Simulation summary

We ran MACE-MPA-0 (machine-learned potential) on Sr$_{3}$Ga$_{3}$Ge$_{2}$TaO$_{14}$ (P321, No. 150) and found that its volume per atom is 14 Å³ per atom.
We ran DFT (r2SCAN) on Pb$_{7}$Bi$_{2}$ (P-31m, No. 162) (-1.6% biaxial strain in the (0001) plane) (remark: doubtful: the k-mesh, or the interpolation on it, may be too coarse) and found that its a-axis lattice constant is 6.107 Å, its lattice parameter c is 8.598 Å, its average distance from each atom to its closest neighbor is 3.501 Å, its d$_{min}$(Pb–first shell) is 3.501 Å and its maximum distance from Pb to its first-shell neighbors is 3.544 Å.
We ran HSE06+D3 on GeBr$_{4}$ (C2/c, No. 15) (at 8 GPa) and found that its a-axis lattice constant is 11.20 Å, its cell parameter along the b axis is 4.970 Å, its lattice parameter c is 9.910 Å, its calculated density is 5.279 g cm⁻³ and its average distance from each atom to its closest neighbor is 2.249 Å.
When Mg3BN3 (P4/mmm) is calculated with OFR2, the CBM effective mass is 0.25 mₑ.
We ran DFT (PBEsol) on Cs2MoF5 (P4/mmm) and found that its net magnetization is 0.0 μB per atom.
We ran DFT (r2SCAN) on FeGaO$_{4}$ (I4$_{1}$md, No. 109) (+1.6% biaxial strain in the (001) plane) (remark: doubtful) and found that its ΔE vs. the undeformed cell is 5.354 meV/atom.
When CaB$_{2}$O$_{3}$F$_{2}$ (P31m, No. 157) is calculated with WC, the volume per atom is 9 Å³ per atom.
We ran rVV10 on CFN (Pmmn, No. 59) (remark: doubtful) and found that its a-axis lattice constant is 4.268 Å.
When K$_{2}$TaNbO$_{6}$ (Cm, No. 8) is calculated with GW (G₀W₀@r2SCAN), the computed electronic band gap is 3.6 eV. Measurements on KTa0.5Nb0.5O3 (alloy) find a band gap of 3.6 eV.
We ran HISS on CH$_{6}$BF$_{4}$N$_{3}$ (R3m, No. 160) (at 6 GPa) and found that its computed direct band gap is 8.226 eV and its hole eff. mass (directional harmonic avg.) is 2.565 mₑ. When CH6BF4N3 (R3m) at ambient pressure is measured, the optical gap is 6.42 eV (UV transmission cut-off edge).
We ran DFT (r2SCAN) on SnCd5Se3TeS2 (Cm) (+4.5% shear strain between [010] and [100]) and found that its average DOS within approximately ±0.4 eV of the Fermi level is 0.060 states/eV per atom, its ΔE vs. the undeformed cell is 4.409 meV/atom and its shear stress σ$_{s}$ is 1.179 GPa.
When Au$_{2}$Ag$_{6}$Bi (Immm, No. 71) (at 6 GPa) is calculated with DFT (PBEsol), the volume per atom is 17 Å³ per atom.
When CSe$_{2}$ (R-3m, No. 166) is calculated with DFT-LDA, the volume per atom is 25 Å³ per atom.
When TiSn$_{4}$ (Cmmm, No. 65) is calculated with r2SCAN+D3(BJ), the compression modulus is 74 GPa.
When Ba2SrCaP2O (Cmme) is calculated with SevenNet-0 (machine-learned potential), the polycrystalline shear modulus in the Voigt-Reuss-Hill approximation is 22.83 GPa, the polycrystalline Young's modulus (Hill) is 59.23 GPa, the frequency of the highest optical mode at Γ in the computed cell is 382.9 1/cm, the energy difference ΔE with respect to the Immm ordered configuration is -10.11 meV/atom, the Voigt-Reuss-Hill Poisson ratio ν$_{VRH}$ is 0.297 and the polycrystalline longitudinal sound velocity is 4.359 km/s.
When BP (P6$_{3}$/mmc, No. 194) (+1.5% biaxial strain in the (0001) plane) is calculated with rev-vdW-DF2, the computed direct band gap is 0.871 eV. As measured, BP (F-43m) has a smallest direct gap of 4.25 eV (film, photo- and electroreflectance).